DFT results

Calculations on MgCdSnSeS2 (space group Cm) with DFT (r2SCAN) yield a theoretical band-gap energy of 0.70 eV.
Calculations on Mg4P2O (space group I4/mmm) with hybrid DFT (HSE06) yield a theoretical band-gap energy of 2.25 eV.
Calculations on NbRuPdCu (space group Pmmm) with optB88-vdW yield a theoretical band-gap energy of 0.00 eV.
With OFR2, we obtain for B3PSb2 (space group P3m1) a theoretical band-gap energy of 0.51 eV.
Calculations on ScCuSe2 (space group P-3m1) with DFT (LDA) (remark: doubtful: the gap is so narrow that the bands may be crossed or inverted) yield a theoretical band-gap energy of 0.13 eV.
With hybrid DFT (HSE06), we obtain for PdPt3Zn4 (space group P4/mmm) a theoretical band-gap energy of 0.00 eV.
With hybrid DFT (HSE06), we obtain for TaSi4GeC4 (space group Cm) a theoretical band-gap energy of 0.00 eV.
With hybrid DFT (HSE06), we obtain for K2ZnGeCl6 (space group R3) a theoretical band-gap energy of 4.87 eV.
With PBE0, we obtain for MoSi2-type FeAl2 (space group I4/mmm) a theoretical band-gap energy of 1.81 eV.
Calculations on WMoSe3Te (space group P3m1) with HISS yield a theoretical band-gap energy of 0.91 eV.
Calculations on In2Ga2PSb3 (space group P3m1) (-0.8% [0001] uniaxial strain) with hybrid DFT (HSE06) yield a theoretical band-gap energy of 0.00 eV.
Calculations on Ag2TiSe3 (space group Imm2) with hybrid DFT (HSE06) yield a theoretical band-gap energy of 1.64 eV.
Calculations on SrCaSbI (space group R3m) with hybrid DFT (HSE06) yield a theoretical band-gap energy of 1.87 eV.
Calculations on Sc3In2YN6 (space group Amm2) with hybrid DFT (HSE06) yield a theoretical band-gap energy of 1.64 eV.
With DFT (LDA), we obtain for BaSr5S2Se4 (space group Cm) a theoretical band-gap energy of 2.24 eV.
Calculations on RbTaF6 (space group Fm-3m) with B3PW91 yield a theoretical band-gap energy of 8.86 eV.
Calculations on Mg5SSeTe3 (space group R3m) (-0.8% uniaxial strain along [0001]) with GW (G0W0 from PBEsol) yield a theoretical band-gap energy of 2.85 eV.
In experiments on YCuO2 (phase not stated), the optical gap is 3.5 eV. With DFT (LDA), we obtain for YCuO2 (space group C2/m) a theoretical band-gap energy of 2.67 eV.
Calculations on MnFeNiGa (space group F-43m) (at 5 gigapascals) with SCAN yield a theoretical band-gap energy of 0.00 eV.
When LaNbO4 (C2/c) is measured, the optical gap is 4.35 eV (from a fit that allows for excitons, at an unstated temperature, by diffuse reflectance, on a powder). Calculations on fergusonite LaNbO4 (space group C2/c) (biaxially strained by +1.2% in the (001) plane) with DFT (PBEsol) yield a theoretical band-gap energy of 3.72 eV.
With vdW-DF2, we obtain for ScAlN2 (space group P-4m2) (at 2 gigapascals) a theoretical band-gap energy of 2.42 eV.
With optB88-vdW, we obtain for CdBi4Sb4Se (space group R3m) a theoretical band-gap energy of 0.00 eV.
With PBEsol+D3(BJ), we obtain for BSe (space group R-3m) (at 1.5 GPa) a theoretical band-gap energy of 1.38 eV.
Calculations on MgSb2 (space group I4122) with rMS-RPBEl yield a theoretical band-gap energy of 0.93 eV.
Calculations on In3AlP2 (space group Ibam) (in the unit cell of Na3AlP2) with hybrid DFT (HSE06) yield a theoretical band-gap energy of 0.00 eV.
With DFT (PBEsol), we obtain for Ga2Sc2AlN5 (space group R3m) (at 3 GPa) a theoretical band-gap energy of 0.69 eV.
Calculations on half-Heusler LiMgSb with PBE0@PBE yield a theoretical band-gap energy of 2.28 eV.
With hybrid DFT (HSE06), we obtain for BaPd2Sn2 (space group C2/m) a theoretical band-gap energy of 0.00 eV.
With DD-PBE0, we obtain for GeSi5C6 (space group Pmm2) a theoretical band-gap energy of 2.17 eV.
With DFT (PBEsol), we obtain for Al4AsSb3 (space group Amm2) (at 1 gigapascals) a theoretical band-gap energy of 0.46 eV.
Calculations on Ca2N2F (space group C2/c) (biaxially strained by -2% in the (001) plane) with r2SCAN-L yield a theoretical band-gap energy of 0.00 eV.
Calculations on CaAuN (space group P42/mmc) with PBEsol+SOC yield a theoretical band-gap energy of 0.00 eV.